First-principles data

CsInSnBr4 [I4mm] / r2SCAN+rVV10 / volume: 40.2 Å³ per atom
Tl2SnAs2Se6 [P-3] / r2SCAN+rVV10 / volume: 28.3 Å³ per atom
C20H18N2O6 [P-1] / r2SCAN+rVV10 / volume: 8.8 Å³ per atom [observed: volume 9.70 Å³/atom (150 K, diffraction)]
ReAlGe [I4mm] / r²SCAN / volume: 14.2 Å³ per atom
MgZrZn [P4mm] / r²SCAN / volume: 19.5 Å³ per atom
YAgIn6 [Cmmm] / r²SCAN / volume: 24.6 Å³ per atom
Ba2Pd2Pt [Immm] / r²SCAN / volume: 25.2 Å³ per atom
YScMg2 [Fm-3m] / r²SCAN / volume: 25.4 Å³ per atom